Simulation summary

## calcium titanate (CaTiO3) [#221], in the SrTiO3 lattice
HSE06 hybrid DFT results
computed smallest direct gap: 3.656 eV
lab value: unstrained CaTiO3 (orthorhombic perovskite, Pnma): smallest direct gap = 3.5 eV (Gamma-Gamma, approximate)

## S3 Se1 Ti1 W1 [#156]
PBE+D3(BJ) results
density of states within about 0.4 eV of the Fermi level: 0.271 states/eV per atom

## Pd-Ag-Au compound Pd2AgAu [#225]
EAM (force field) results
remark: without LO-TO splitting
highest zone-center phonon frequency: 165 cm-1

## LiBiBr4, sheet, +0.5% biaxial strain in its plane
DFT-LDA results
computed band gap: 2.48 eV

## In4Se3S [P3m1]
PBE+D3(BJ) results
volume: 28.6 Å³/atom

## ordered Mg0.75Zn0.25O [#221]
DFT (PBEsol) results
lattice constant a: 4.228 Å
density: 4.444 g/cm³
mean distance to the nearest neighbour: 2.114 Å

## SrTiO3 [R3m]
GW (G0W0@PBE) results
computed band gap: 3.47 eV
lab value: SrTiO3 (perovskite): band gap = 3.2 eV (indirect, approximate)

## calcium selenide CaSe2 [#139], uniaxial strain ∥ [001]: +3%, transverse dimensions constant
PBE+D3(BJ) results
lowest optical phonon at the zone centre (negative if imaginary): 35.14 cm⁻¹

## ordered PbS0.25Se0.75 [#74]
DFT (PBEsol) results
lattice constant a: 6.006 Å
lattice constant b: 6.006 Å
lattice constant c: 24.35 Å
density: 8.302 g/cm³
mean distance to the nearest neighbour: 2.985 Å

## ordered SnSe0.75S0.25 [#221], under biaxial strain of +3.6% in the (111) plane, other dimensions fixed
DFT (PBE) results
computed band gap: 0.00 eV
lab value: unstrained SnSe0.75S0.25 (alloy, Pnma): band gap = 0.94 eV (300 K)

## Al2 Cd1 Ga2 Mg1 O8 [#44], -1% uniaxial strain parallel to [100]
CHGNet 0.3.0 (machine-learned potential) results
energy relative to the unstrained cell: 0.454 meV/atom
uniaxial stress, positive in tension: -1.397 GPa

## α-Ti [P63/mmc], -2.4% biaxial strain in the (0001) plane
GFN1-xTB (tight binding) results
volume: 17.8 Å³/atom
lab value: unstrained Ti (P63/mmc): volume = 17.64 Å³/atom (diffraction)

## ordered CdS0.5Se0.5 [#123], -1.6% uniaxial strain parallel to [001]
DFT (PBEsol) results
volume: 21.0 Å³/atom

## Mn-Fe compound MnFe3 [#123], under biaxial strain of -2% in the (110) plane
RPBE results
volume: 11.4 Å³/atom

## Pb2 S4 Se1 Zn3 [#160]
DFT (PBEsol) results
mean electron effective mass: 0.84 m_e

## niobium zirconium oxide NbZr2O6 [#71], under biaxial strain of -1.6% in the (001) plane
PET-MAD-S 1.6 (machine-learned potential) results
energy relative to the unstrained cell: 8.464 meV/atom
mean in-plane stress, positive in tension: -8.114 GPa

## Mo2S3Se [P3m1]
HSE06@PBE results
computed smallest direct gap: 1.815 eV

## ScCu2 [I4/mmm], +0.8% biaxial strain in the (001) plane
DFT (PBE) results
lowest optical phonon at the zone centre (negative if imaginary): 144.6 cm⁻¹

## CdMnPI [Cm], -2% biaxial strain in the (001) plane
DFT-LDA results
computed band gap: 0.00 eV

## O6 Pb2 Sb1 Sc1 [#123]
r2SCAN+rVV10 results
hole mass (harmonic mean over directions): 0.625 m_e
shear modulus (Hill average): 91.58 GPa
Young's modulus (Hill average): 231.8 GPa
elastic constant C11: 280.2 GPa
elastic constant C12: 113.5 GPa

## CuPt-ordered GaP0.5As0.5
DFT (PBE) results
remark: doubtful
mean electronic relative permittivity: 12.73
long-wavelength refractive index (mean over directions): 3.568

## cobalt nickel silicide CoNi4Si10 [#166], -0.75% uniaxial strain parallel to [0001]
rev-vdW-DF2 results
density of states within about 0.4 eV of the Fermi level: 0.241 states/eV per atom

## rock salt titanium nitride [#225]
r2SCAN meta-GGA results
remark: without LO-TO splitting
highest zone-center phonon frequency: 520 cm-1

## Bi1 Ge1 In1 Te4 [#119]
MACE-MPA-0 (machine-learned potential) results
formation energy: -0.12 eV/atom

## ordered Cd0.25Zn0.75Te [#156]
DFT (PBE) results
bulk modulus: 41 GPa

## silver nitrate (AgNO3) [#161], uniaxial strain ∥ [0001]: +2%, transverse dimensions constant
DFT (PBEsol) results
mean distance to the nearest neighbour: 1.495 Å
shortest distance from N to its first shell of neighbours: 1.263 Å
longest distance from N to its first shell of neighbours: 1.263 Å

## Na3As-type sodium phosphide, in the Na3As lattice
PW91 results
lowest optical phonon at the zone centre (negative if imaginary): -87.60 cm⁻¹

## Cd3 S1 Se2 [#71]
DFT (PBE) results
volume: 22.6 Å³/atom

## Hg1 S1 Se1 Zn1 [#160]
PET-OMAD-S (machine-learned potential) results
lowest optical phonon at the zone centre (negative if imaginary): 15.25 cm⁻¹

## Ni-Cu-Sn compound Ni2CuSn [#216], at 1.5 GPa
DFT (PBEsol) results
volume: 12.8 Å³/atom
lab value: Ni2CuSn (Fm-3m) at ambient pressure: volume = 13.05 Å³/atom (diffraction)

## Pt3Pd5 [Cmm2], +2% biaxial strain in the (001) plane, other dimensions held
EAM (force field) results
energy relative to the unstrained cell: 19.06 meV/atom
mean in-plane stress, positive in tension: 9.647 GPa

## Co-Pd-Fe compound CoPd3Fe2 [#38]
EAM (force field) results
bulk modulus: 167 GPa